- breithauptite (NiSb) in #194, biaxially strained by -1.5% in the (0001) plane: PBE volume 17 Å³ per atom; vs experimental value: unstrained NiSb (P63/mmc): volume 17.22 Å³/atom (diffraction)
- SnSi₂O₆ in #5, external pressure of 3 GPa: PBE hole mass (harmonic mean over directions) 2.961 m_e
- GaAlN₂ in #156, biaxially strained by +1.5% in the (112̄0) plane: PBE static dielectric constant 10
- Sc₄Fe₄Ge₇ in #69: PBE volume 16 Å³ per atom
- Hf2ZrNbO8 in Amm2, +4.5% shear strain between [001] and [010]: LDA energy relative to the unstrained cell 2.859 meV/atom, shear stress 1.931 GPa
- PbGa₂O₄ in #9, biaxially strained by +0.75% in the (001) plane: LDA (remark: doubtful) hole mass (harmonic mean over directions) 2.267 m_e
- NiBrI in #160, biaxially strained by +3% in the (0001) plane: PBE+D3(BJ) volume 26 Å³ per atom
- CrPS₄, 2D form: LDA magnetic moment 0.5 μB per atom
- Fe₃MnPtNi in #99, biaxially strained by -1.5% in the (001) plane: PBEsol (remark: doubtful) magnetic moment 1.0 μB per atom
- KTiH3 in Pm-3m, on the lattice of KVH3: LDA (VWN) magnetic moment 0.0 μB per atom
- Cd₂Mg₆S₅Se₃ in #156: PBEsol hole mass (harmonic mean over directions) 0.430 m_e
- BaYCr₂O₆ in #2: PBE+U largest spin moment on one atom 2.870 μB
- ZrCl₄ in #13, biaxially strained by -2.4% in the (010) plane: HSE06@PBE theoretical band gap 5.2 eV
- cubic antiperovskite Ba₃NAs: PET-OMat-S (machine-learned potential) lowest optical phonon at the zone centre (negative if imaginary) -130.6 cm⁻¹
- 1T-SnSe₂ in #164, (0001) plane strained biaxially by -1.5%, remaining dimensions unchanged: MACE-MPA-0+D3(BJ) (machine-learned potential) energy relative to the unstrained cell 4.612 meV/atom, mean in-plane stress, positive in tension -1.981 GPa
- Mn₆MgInC₂ in #225, nonmagnetic calculation: MS2 volume 11 Å³ per atom